{"compound": "orthorhombic BeBr2 (beryllium dibromide)", "space_group": "Ibam", "observed": "formation enthalpy -369.9 kJ/mol (298 K)", "method": "r2SCANh", "E_form [eV/atom]": -1.19}
{"compound": "greenockite (cadmium monosulfide)", "observed": "shear modulus 15 GPa, Young's modulus 45 GPa, Poisson's ratio 0.38 (hexagonal, polycrystal, 293 K), C11 90.7 GPa, C12 54 GPa, C13 46.3 GPa (wurtzite)", "method": "optB86b-vdW", "aggregate shear modulus [GPa]": 15.4, "E_iso [GPa]": 42.3, "ν_iso": 0.378, "C11 [GPa]": 79.5, "C12 [GPa]": 50.4, "C13 [GPa]": 43.1}
{"compound": "orthorhombic BaTi4O9 (BT4)", "space_group": "Pmmn", "observed": "static permittivity 40 (ceramic, approximate, microwave frequency)", "method": "r²SCAN", "ε(0)": 46.2}
{"compound": "δ-caesium lead triiodide", "observed": "volume 44.39 Å³/atom (293 K, diffraction)", "method": "GGA-PBE", "volume [Å^3/atom]": 48.5}
{"compound": "Cs2CuCl4", "space_group": "Pnma", "method": "GGA-PBE", "E_form [eV/atom]": -1.43}
{"compound": "Cr2SiO4", "space_group": "Fddd", "method": "r2SCAN0", "spin magnetic moment of Cr [μ_B]": 3.06}
{"compound": "rhombohedral VCl3 (vanadium trichloride)", "space_group": "R-3", "method": "r2SCAN-L", "net magnetic moment μ [μ_B/atom]": 0.50}
{"compound": "cubic KTaO3 (potassium metatantalate)", "space_group": "Pm-3m", "observed": "C44 109 GPa (cubic, single crystal, 298 K)", "method": "PBE0", "C33 [GPa]": 468, "C44 [GPa]": 110, "C66 [GPa]": 110}
{"compound": "stibnite Sb2S3", "space_group": "Pnma", "observed": "smallest direct gap 1.72 eV (single crystal, optical absorption)", "method": "HSE06+D3", "calculated minimum direct band gap [eV]": 1.68}
{"compound": "rhombohedral AgTaO3 (silver tantalate)", "space_group": "R3c", "observed": "volume 12.10 Å³/atom (diffraction)", "method": "GGA-PBE", "volume [Å^3/atom]": 12.5}
{"compound": "α-CsCl", "space_group": "Pm-3m", "system": "on the r2SCAN+rVV10 structure", "observed": "refractive index 1.6418 (cubic, at 589 nm, 298 K)", "method": "r2SCAN with spin-orbit coupling, by independent particles and with the shift to HSE06's gap, at long wavelengths", "refr. index": 1.68, "birefringence δ": 0.000}
{"compound": "orthorhombic potassium tetrathioantimonate", "method": "HSEsol", "remark": "the highest polar mode's", "TO phonon wavenumber at the Brillouin zone centre [cm^-1]": 390}
{"compound": "monoclinic SnGeS3", "space_group": "P21/c", "observed": "volume 24.47 Å³/atom (diffraction)", "method": "PBE+D3", "volume [Å^3/atom]": 23.9}
{"compound": "γ-tungstia", "system": "single point on the r2SCAN geometry", "observed": "smallest direct gap 3.5 eV (direct optical gap, photoelectrochemical)", "method": "r2SCAN0", "calculated minimum direct band gap [eV]": 3.91}
{"compound": "zinc-blende ZnSe", "space_group": "F-43m", "observed": "zone-centre TO phonon 207 cm⁻¹ (zincblende, 298 K, Raman scattering)", "method": "B3LYP", "TO phonon wavenumber at the Brillouin zone centre [cm^-1]": 190}
{"compound": "ilmenite nickel titanium trioxide", "observed": "volume 10.08 Å³/atom (diffraction)", "method": "LAK", "volume [Å^3/atom]": 10.3}